First-principles data

Compound & Space group & Case & measured & Method & Remark & Result \\
\hline
TlMoOCl₄ & C2 & uniaxial strain ∥ [001]: +3% & - & HSE06 & - & computed band gap 1.67 eV \\
gadolinium titanate (Gd₂Ti₂O₇) & C2/m & - & Gd2Ti2O7 (cubic pyrochlore, Fd-3m): band gap = 3.5 eV & HSE06 & - & computed band gap 5.51 eV \\
hexagonal zinc sulphide & - & +3.6% shear deformation between [11̄00] and [112̄0] & unstrained ZnS (2H, P63mc): band gap = 3.91 eV (2 K, gap at Gamma); unstrained ZnS (P63mc): hole mass = 0.49 m_e (in the basal plane, top) & HSE06 & - & computed smallest direct gap 3.273 eV; directionally averaged hole effective mass (harmonic mean) 0.502 mₑ; ΔE vs. the undeformed cell 2.633 meV atom⁻¹; σ_shear 1.202 GPa \\
HgCd₅S₃Te₃ & Cm & - & - & PET-MAD-S 1.6 (machine-learned potential) & - & volume per atom 30.1 Å³/atom \\
Ni₅PtCoFe & Pmm2 & - & - & TM & - & magnetic moment 1.03 μB/atom \\
ScCeSi & I4/mmm & - & - & PBEsol+SOC & - & computed band gap 0.00 eV \\
AuRb₂Cs₃SbP & R3m & - & - & r²SCAN & - & directionally averaged hole effective mass (harmonic mean) 1.040 mₑ \\
SrZn5P4 & P-3m1 & - & - & MACE-MPA-0 (machine-learned potential) & - & volume per atom 19.1 Å³/atom \\
In3Ga4AlSb8 & Pm & - & - & r²SCAN & - & average Sb-site bond length (4 nearest neighbors) 2.731 Å \\
Al₅InP₂As₄ & P3m1 & ε_biax = -1.5% in the (0001) plane & - & r²SCAN & - & strong-absorption onset (α = 10 μm⁻¹) 3.074 eV; reflectance at 589 nm 27.85 %; real refractive index (589 nm) 3.233; optical extinction coefficient at a wavelength of 589 nm 0.075; real refractive index (193 nm) 1.546; optical extinction coefficient at a wavelength of 193 nm 2.838 \\
Al₁₀Co₂NbTaTi₂ & I4/mmm & - & - & MACE-MPA-0 (machine-learned potential) & - & νH 0.315; aggregate compressional wave velocity VP 6.288 km s⁻¹; speed of sound (shear waves, polycrystal) 3.271 km s⁻¹; Debye temperature from elastic constants 439.5 K \\
PbSn₃Au₂ & Pn3̄m & - & - & PET-OMat-S (machine-learned potential) & - & bulk modulus 55 GPa \\
Be₂KBO₃F₂ & R3̄c & - & Be2KBO3F2 (R32): optical gap = 8.43 eV (UV absorption edge) & HSE03 & - & computed band gap 7.89 eV \\
Cu4Hg2SiGeS8 & Amm2 & - & - & LAK & - & directionally averaged hole effective mass (harmonic mean) 0.457 mₑ \\
Zn2Hg2S3Te & R3m & - & - & PET-MAD-S 1.6 (machine-learned potential) & - & ΔHf -0.48 eV atom⁻¹ \\
Ru₅AgCo₄ & P4/mmm & uniaxial strain ∥ [100]: +2% & - & PBEsol & - & DOS within ~0.2 eV of EF 1.238 states/eV per atom; spin polarization near EF -10.82 %; maximum local spin moment 0.938 μB; ΔE vs. the undeformed cell 4.642 meV atom⁻¹; σ_uniaxial (tensile > 0) 6.045 GPa \\
Ga2CO & R-3m & - & - & PBEsol & - & volume per atom 11.0 Å³/atom \\
Al₅In₂Sb₆As & R3m & - & - & TASK & - & electron effective mass 0.21 mₑ \\
ZnFe₃ & R3̄m & collinear AFM, moments changing sign from one (112̄0) plane to the next & - & PBEsol & - & magnetic moment 0.00 μB/atom \\
Au₃Ta₅ & P4/mmm & - & - & HSE06 & - & computed band gap 0.00 eV \\
Pt₅Cr₃ & P4/mmm & - & - & PET-OMat-S (machine-learned potential) & doubtful: it relaxed to a cell whose proportions differ from the given one's by over 8% & elastic constant C44 104.6 GPa; νH 0.293; aggregate compressional wave velocity VP 4.600 km s⁻¹; speed of sound (shear waves, polycrystal) 2.490 km s⁻¹; Debye temperature from elastic constants 342.9 K \\
InAl3P3Sb & Pmm2 & +2% uniaxial strain along [001] & - & PBEsol & - & electron effective mass 0.30 mₑ \\
NiZrSi₂ & Cmcm & - & - & r²SCAN & - & volume per atom 14.5 Å³/atom \\
Hf2CN4 & P-3m1 & +2% biaxial strain in the (0001) plane & - & HSE06 & - & out-of-plane strain normal to (0001) -1.294 % \\